crystal, space group, case, functional, remark, result, experiment
BaLaIr, P3m1, -, GGA-PBEsol, -, mean atomic volume 36.5 Å^3/atom, -
BiIn2SbTe6, Cm, +2.25% shear deformation between [100] and [010], rVV10, "doubtful: the k-mesh, or the interpolation on it, may be too coarse", "near-Fermi-level density of states (DOS, window half-width ≈ 0.2 eV) 0.178 states/eV per atom", -
BaSbAs, Amm2, under 4.5 GPa, r²SCAN, -, mean atomic volume 29.6 Å^3/atom, -
RbK4AgO2Te, P4/mmm, -, GGA-PBEsol, -, electron effective mass m* 0.56 m₀, -
ordered GaAs0.4Sb0.6, R-3m, -, LDA, doubtful: it includes the strain energy of another functional's geometry, E_form 0.00 eV/atom, -
Hg3S2Se, P63mc, -, PET-MAD-S 1.6 (machine-learned potential), -, Hill shear modulus 13.74 GPa; VRH-averaged elastic modulus E 37.82 GPa; elastic stiffness constant C11 69.48 GPa; elastic stiffness constant C12 44.10 GPa; elastic stiffness constant C13 37.28 GPa; elastic stiffness constant C33 83.62 GPa, -
ZrCo2As2, I4/mmm, at the lattice parameters of ZrCo2P2, LDA, -, calculated energy gap 0.00 eV, -
Rb2PdF2Cl2, Pmm2, -, r²SCAN, without LO-TO splitting, highest Γ-point phonon frequency 452 cm-1, -
Sr3Ag2Sn2P4, P-3m1, -, PET-OMat-S (machine-learned potential), without LO-TO splitting, highest Γ-point phonon frequency 259 cm-1, -
Mg3CdZn4S8, P3m1, -, GGA-PBEsol, -, Debye temperature Θ_D from the average sound velocity 317.3 K, -
RbKPdCl4, Pmmm, -, AM05, -, bulk modulus B 13 GPa, -
Ba2BiTaO6, R-3, under 10 GPa, r²SCAN, -, length of lattice vector a 5.987 Å; lattice constant c 14.30 Å; density 8.535 g/cm³; mean NN distance 2.137 Å; distance from tantalum to the closest atom in its first coordination shell 1.970 Å; longest Ta bond length in the first coordination shell 1.970 Å, -
platinum silicide (PtSi), Pm-3m, -, r²SCAN, -, "near-Fermi-level density of states (DOS, window half-width ≈ 0.2 eV) 0.298 states/eV per atom; Fermi velocity averaged over the Fermi surface 11.09 10⁵ m/s", -
Ga4AlAsSb4, R3m, -, AM05, -, mean atomic volume 27.7 Å^3/atom, -
AuAlSnS4, I-4, -, r²SCAN, -, mean atomic volume 23.6 Å^3/atom, -
HgZn2SeTe2, Imm2, uniaxially strained by +1% along [010], r²SCAN, -, strain energy E_s 0.518 meV per atom; σ_uniaxial (tensile > 0) 0.576 GPa, -
Sb2S2Se, R3m, -, MACE-MPA-0+D3(BJ) (machine-learned potential), -, lowest Γ-point phonon frequency excluding acoustic modes (imaginary reported as negative) 54.12 cm-1, -
BiSb3P4Se4, P1, at the lattice parameters of BiSb3P4S4, rVV10, without LO-TO splitting, highest Γ-point phonon frequency 396 cm-1, -
TlGa3Al2As6, P3m1, -, HISS, -, electron effective mass m* 0.11 m₀, -
CoAuAg2, R3m, at the lattice parameters of PtAuAg2, HSE06, -, "near-Fermi-level density of states (DOS, window half-width ≈ 0.2 eV) 0.275 states/eV per atom; spin polarization near the Fermi level -13.85 %; largest local spin magnetic moment μ_spin 2.000 Bohr magnetons", -
PdGaAl, F-43m, -, GGA-PBEsol, -, lowest Γ-point phonon frequency excluding acoustic modes (imaginary reported as negative) 179.5 cm-1; electronic mean free path at room temperature 10.18 nm, -
MgFePt2, P4/mmm, (001) plane strained biaxially by -0.5%, rVV10, -, "near-Fermi-level density of states (DOS, window half-width ≈ 0.2 eV) 0.519 states/eV per atom; Fermi velocity averaged over the Fermi surface 5.076 10⁵ m/s; spin polarization near the Fermi level -44.04 %; largest local spin magnetic moment μ_spin 3.066 Bohr magnetons; strain energy E_s 0.539 meV per atom; mean in-plane normal stress in the tension-positive convention -1.052 GPa", -
Hf2VRu, P4/mmm, -, rSCAN, not the ground state, mean atomic volume 17.6 Å^3/atom, -
LaRu2Al2B, P4/mmm, -, BEEF-vdW, -, mean atomic volume 17.0 Å^3/atom, "volume = 16.73 Å³/atom (295 K, diffraction)"